When KSrCO3F (P-6m2) is measured, the volume is 16.07 Å³/atom (293 K, diffraction). KSrCO3F (space group P-6m2) was studied in DFT (PBEsol), where its atomic volume equals 15.8 Å^3/atom.
Within MACE-MPA-0+D3(BJ) (machine-learned potential), Ba3Zr2SnO9 (space group P4/mmm) is found to have an atomic volume of 14.9 Å^3/atom.